{"compound": "CsKNa2S2", "space_group": "P4mm", "method": "r2SCAN", "direction-averaged lattice contribution to the thermal conductivity at 300 K [W m-1 K-1]": 0.853, "phonon thermal conductivity perpendicular to the c-axis at 300 K [W m-1 K-1]": 1.076, "lattice thermal conductivity parallel to c (300 K) [W m-1 K-1]": 0.409, "directionally averaged lattice thermal conductivity at 300 K without isotope scattering [W m-1 K-1]": 0.854}
{"compound": "ordered Al₀.₅Ga₀.₅Sb", "space_group": "R3m, No. 160", "system": "1/1 SL", "method": "PET-MAD-S 1.6 (machine-learned potential)", "direction-averaged lattice contribution to the thermal conductivity at 300 K [W m-1 K-1]": 39.12, "phonon thermal conductivity perpendicular to the c-axis at 300 K [W m-1 K-1]": 39.46, "lattice thermal conductivity parallel to c (300 K) [W m-1 K-1]": 38.43, "directionally averaged lattice thermal conductivity at 300 K without isotope scattering [W m-1 K-1]": 39.78}
{"compound": "KNa₄CuO₂Se", "space_group": "P4/mmm, No. 123", "method": "r2SCAN", "direction-averaged lattice contribution to the thermal conductivity at 300 K [W m-1 K-1]": 2.018, "phonon thermal conductivity perpendicular to the c-axis at 300 K [W m-1 K-1]": 2.277, "lattice thermal conductivity parallel to c (300 K) [W m-1 K-1]": 1.499, "directionally averaged lattice thermal conductivity at 300 K without isotope scattering [W m-1 K-1]": 2.028}
{"compound": "YInN2", "space_group": "P3m1", "method": "PET-OMat-S (machine-learned potential)", "remark": "doubtful", "direction-averaged lattice contribution to the thermal conductivity at 300 K [W m-1 K-1]": 31.76, "phonon thermal conductivity perpendicular to the c-axis at 300 K [W m-1 K-1]": 34.96, "lattice thermal conductivity parallel to c (300 K) [W m-1 K-1]": 25.36, "directionally averaged lattice thermal conductivity at 300 K without isotope scattering [W m-1 K-1]": 31.84}
{"compound": "antifluorite sodium monoxide", "method": "PET-OMAD-S (machine-learned potential)", "direction-averaged lattice contribution to the thermal conductivity at 300 K [W m-1 K-1]": 6.778, "directionally averaged lattice thermal conductivity at 300 K without isotope scattering [W m-1 K-1]": 6.779}
{"compound": "zinc-blende cadmium monosulfide", "method": "r2SCAN", "direction-averaged lattice contribution to the thermal conductivity at 300 K [W m-1 K-1]": 15.80, "directionally averaged lattice thermal conductivity at 300 K without isotope scattering [W m-1 K-1]": 16.69, "lab value": "CdS (P63mc): thermal conductivity = 20 W/(m K) (300 K, approximate)"}
{"compound": "ordered In₀.₅Ga₀.₅N", "space_group": "R3̄m, No. 166", "system": "at a pressure of 1.5 GPa", "method": "r2SCAN", "direction-averaged lattice contribution to the thermal conductivity at 300 K [W m-1 K-1]": 7.082, "phonon thermal conductivity perpendicular to the c-axis at 300 K [W m-1 K-1]": 6.534, "lattice thermal conductivity parallel to c (300 K) [W m-1 K-1]": 8.177, "directionally averaged lattice thermal conductivity at 300 K without isotope scattering [W m-1 K-1]": 7.098}
{"compound": "ordered MgSe₀.₅S₀.₅", "space_group": "P4̄m2, No. 115", "system": "2/2 SL", "method": "PBEsol", "direction-averaged lattice contribution to the thermal conductivity at 300 K [W m-1 K-1]": 11.24, "phonon thermal conductivity perpendicular to the c-axis at 300 K [W m-1 K-1]": 12.87, "lattice thermal conductivity parallel to c (300 K) [W m-1 K-1]": 7.978, "directionally averaged lattice thermal conductivity at 300 K without isotope scattering [W m-1 K-1]": 11.72}
{"compound": "LuSeF", "space_group": "Cmcm", "method": "PBEsol", "direction-averaged lattice contribution to the thermal conductivity at 300 K [W m-1 K-1]": 3.526, "directionally averaged lattice thermal conductivity at 300 K without isotope scattering [W m-1 K-1]": 3.556}
{"compound": "InAl₂N₃", "space_group": "P3m1, No. 156", "system": "+2% uniaxial deformation along [0001]", "method": "PET-OMat-S (machine-learned potential)", "direction-averaged lattice contribution to the thermal conductivity at 300 K [W m-1 K-1]": 67.92, "phonon thermal conductivity perpendicular to the c-axis at 300 K [W m-1 K-1]": 82.05, "lattice thermal conductivity parallel to c (300 K) [W m-1 K-1]": 39.65, "directionally averaged lattice thermal conductivity at 300 K without isotope scattering [W m-1 K-1]": 68.33}
{"compound": "cubic magnesium dioxide", "method": "PET-MAD-S 1.6 (machine-learned potential)", "direction-averaged lattice contribution to the thermal conductivity at 300 K [W m-1 K-1]": 35.39, "directionally averaged lattice thermal conductivity at 300 K without isotope scattering [W m-1 K-1]": 37.48}
{"compound": "wolframite-type scandium orthoniobate", "space_group": "P2/c, No. 13", "method": "PET-OMAD-S (machine-learned potential)", "direction-averaged lattice contribution to the thermal conductivity at 300 K [W m-1 K-1]": 6.953, "directionally averaged lattice thermal conductivity at 300 K without isotope scattering [W m-1 K-1]": 6.955}
{"compound": "B₂AsP", "space_group": "P3m1, No. 156", "system": "1/1 SL", "method": "PET-MAD-S 1.6 (machine-learned potential)", "direction-averaged lattice contribution to the thermal conductivity at 300 K [W m-1 K-1]": 335.6, "phonon thermal conductivity perpendicular to the c-axis at 300 K [W m-1 K-1]": 387.0, "lattice thermal conductivity parallel to c (300 K) [W m-1 K-1]": 232.8, "directionally averaged lattice thermal conductivity at 300 K without isotope scattering [W m-1 K-1]": 354.1}
{"compound": "cubic barium dichloride", "method": "r2SCAN", "direction-averaged lattice contribution to the thermal conductivity at 300 K [W m-1 K-1]": 3.215, "directionally averaged lattice thermal conductivity at 300 K without isotope scattering [W m-1 K-1]": 3.251}
{"compound": "ZrPtSi", "space_group": "F-43m", "method": "PET-OMat-S (machine-learned potential)", "direction-averaged lattice contribution to the thermal conductivity at 300 K [W m-1 K-1]": 13.14, "directionally averaged lattice thermal conductivity at 300 K without isotope scattering [W m-1 K-1]": 13.53}
{"compound": "2H-SiC", "space_group": "P63mc", "system": "+3% shear strain between [1-100] and [0001]", "method": "PET-OMAD-S (machine-learned potential)", "direction-averaged lattice contribution to the thermal conductivity at 300 K [W m-1 K-1]": 469.2, "phonon thermal conductivity perpendicular to the c-axis at 300 K [W m-1 K-1]": 499.8, "lattice thermal conductivity parallel to c (300 K) [W m-1 K-1]": 408.1, "directionally averaged lattice thermal conductivity at 300 K without isotope scattering [W m-1 K-1]": 528.6, "lab value": "unstrained SiC (6H, P63mc): thermal conductivity = 4.9 W/(cm K) (298 K), thermal conductivity = 273 W/(m K) (single crystal, along c, 300 K, semi-insulating); unstrained SiC (hexagonal α, P63mc): thermal conductivity = 490 W/(m K) (single crystal, in the basal plane, 298 K)"}
{"compound": "β-Ga2O3", "space_group": "C2/m", "method": "r2SCAN", "direction-averaged lattice contribution to the thermal conductivity at 300 K [W m-1 K-1]": 18.19, "directionally averaged lattice thermal conductivity at 300 K without isotope scattering [W m-1 K-1]": 18.38, "lab value": "thermal conductivity = 21 W/(m K) (β)"}
{"compound": "Mg₂ZnO₃", "space_group": "Cmcm, No. 63", "method": "r2SCAN", "direction-averaged lattice contribution to the thermal conductivity at 300 K [W m-1 K-1]": 19.34, "directionally averaged lattice thermal conductivity at 300 K without isotope scattering [W m-1 K-1]": 19.73}
{"compound": "NaBeSb", "space_group": "P63/mmc", "method": "PET-OMat-S+D3(BJ) (machine-learned potential)", "direction-averaged lattice contribution to the thermal conductivity at 300 K [W m-1 K-1]": 6.492, "phonon thermal conductivity perpendicular to the c-axis at 300 K [W m-1 K-1]": 8.910, "lattice thermal conductivity parallel to c (300 K) [W m-1 K-1]": 1.656, "directionally averaged lattice thermal conductivity at 300 K without isotope scattering [W m-1 K-1]": 6.535}
{"compound": "AlSiP", "space_group": "R3m, No. 160", "method": "PET-MAD-S 1.6 (machine-learned potential)", "direction-averaged lattice contribution to the thermal conductivity at 300 K [W m-1 K-1]": 87.80, "phonon thermal conductivity perpendicular to the c-axis at 300 K [W m-1 K-1]": 94.97, "lattice thermal conductivity parallel to c (300 K) [W m-1 K-1]": 73.46, "directionally averaged lattice thermal conductivity at 300 K without isotope scattering [W m-1 K-1]": 89.34}
{"compound": "AgIn₂SbS₂", "space_group": "I4̄m2, No. 119", "method": "PBEsol", "direction-averaged lattice contribution to the thermal conductivity at 300 K [W m-1 K-1]": 1.558, "phonon thermal conductivity perpendicular to the c-axis at 300 K [W m-1 K-1]": 1.931, "directionally averaged lattice thermal conductivity at 300 K without isotope scattering [W m-1 K-1]": 1.560, "lowest zone-center optical phonon frequency (negative if imaginary) [cm-1]": 32.36}
{"compound": "Si", "space_group": "Ia-3", "system": "-1.2% uniaxial strain along [111]", "method": "PET-MAD-S 1.6 (machine-learned potential)", "remark": "metallic, and in good metals electrons carry most of the heat; the lattice part leaves out scattering by electrons, so may be too high", "direction-averaged lattice contribution to the thermal conductivity at 300 K [W m-1 K-1]": 34.45, "phonon thermal conductivity perpendicular to the c-axis at 300 K [W m-1 K-1]": 34.69, "lattice thermal conductivity parallel to c (300 K) [W m-1 K-1]": 33.99, "directionally averaged lattice thermal conductivity at 300 K without isotope scattering [W m-1 K-1]": 35.59, "lab value": "unstrained Si (Ia-3): thermal conductivity = 20 W/(m K) (polycrystal, 300 K, measured total)"}
{"compound": "Ag₂AlGaO₄", "space_group": "P3̄m1, No. 164", "system": "1/1 SL", "method": "r2SCAN", "direction-averaged lattice contribution to the thermal conductivity at 300 K [W m-1 K-1]": 28.09, "phonon thermal conductivity perpendicular to the c-axis at 300 K [W m-1 K-1]": 29.41, "lattice thermal conductivity parallel to c (300 K) [W m-1 K-1]": 25.46, "directionally averaged lattice thermal conductivity at 300 K without isotope scattering [W m-1 K-1]": 28.55}
{"compound": "AlSbO₃", "space_group": "R3m, No. 160", "method": "PBEsol", "remark": "doubtful: two programs disagree under PBEsol", "direction-averaged lattice contribution to the thermal conductivity at 300 K [W m-1 K-1]": 7.859, "phonon thermal conductivity perpendicular to the c-axis at 300 K [W m-1 K-1]": 8.246, "lattice thermal conductivity parallel to c (300 K) [W m-1 K-1]": 7.085, "directionally averaged lattice thermal conductivity at 300 K without isotope scattering [W m-1 K-1]": 7.888}
{"compound": "NaLiAl₂O₄", "space_group": "R3̄m, No. 166", "system": "1/1 SL", "method": "PBEsol", "remark": "doubtful: two programs disagree under PBEsol", "direction-averaged lattice contribution to the thermal conductivity at 300 K [W m-1 K-1]": 17.70, "directionally averaged lattice thermal conductivity at 300 K without isotope scattering [W m-1 K-1]": 18.03}
{"compound": "In₂GaAlP₄", "space_group": "R3m, No. 160", "method": "PET-OMAD-S+D3(BJ) (machine-learned potential)", "direction-averaged lattice contribution to the thermal conductivity at 300 K [W m-1 K-1]": 28.37, "phonon thermal conductivity perpendicular to the c-axis at 300 K [W m-1 K-1]": 32.49, "directionally averaged lattice thermal conductivity at 300 K without isotope scattering [W m-1 K-1]": 28.68}
{"compound": "BaMgTe2", "space_group": "Pnma", "method": "PET-OMAD-S (machine-learned potential)", "direction-averaged lattice contribution to the thermal conductivity at 300 K [W m-1 K-1]": 0.804, "directionally averaged lattice thermal conductivity at 300 K without isotope scattering [W m-1 K-1]": 0.815}
{"compound": "zinc-blende MgSe", "space_group": "F-43m", "system": "+0.75% biaxial strain in the (111) plane", "method": "r2SCAN", "direction-averaged lattice contribution to the thermal conductivity at 300 K [W m-1 K-1]": 27.21, "phonon thermal conductivity perpendicular to the c-axis at 300 K [W m-1 K-1]": 27.48, "lattice thermal conductivity parallel to c (300 K) [W m-1 K-1]": 26.68, "directionally averaged lattice thermal conductivity at 300 K without isotope scattering [W m-1 K-1]": 30.32}
{"compound": "spinel ZnGa2O4", "space_group": "Fd-3m", "system": "at 3 GPa", "method": "PET-MAD-S 1.6 (machine-learned potential)", "direction-averaged lattice contribution to the thermal conductivity at 300 K [W m-1 K-1]": 23.69, "directionally averaged lattice thermal conductivity at 300 K without isotope scattering [W m-1 K-1]": 24.15, "lab value": "ZnGa2O4 (Fd-3m) at ambient pressure: thermal conductivity = 22.9 W/(m K) (single crystal, 295 K, 2-omega method)"}
{"compound": "Na₂AgSb", "space_group": "Cmcm, No. 63", "method": "PET-OMAD-S+D3(BJ) (machine-learned potential)", "direction-averaged lattice contribution to the thermal conductivity at 300 K [W m-1 K-1]": 1.644, "directionally averaged lattice thermal conductivity at 300 K without isotope scattering [W m-1 K-1]": 1.646}
{"compound": "AlBN₂", "space_group": "R3m, No. 160", "system": "-1.5% uniaxial deformation along [0001]", "method": "PET-OMat-S (machine-learned potential)", "direction-averaged lattice contribution to the thermal conductivity at 300 K [W m-1 K-1]": 31.19, "phonon thermal conductivity perpendicular to the c-axis at 300 K [W m-1 K-1]": 30.97, "directionally averaged lattice thermal conductivity at 300 K without isotope scattering [W m-1 K-1]": 31.59}
{"compound": "CaMg₃Si₂", "space_group": "Pn3̄m, No. 224", "method": "PBEsol", "direction-averaged lattice contribution to the thermal conductivity at 300 K [W m-1 K-1]": 2.829, "directionally averaged lattice thermal conductivity at 300 K without isotope scattering [W m-1 K-1]": 2.860}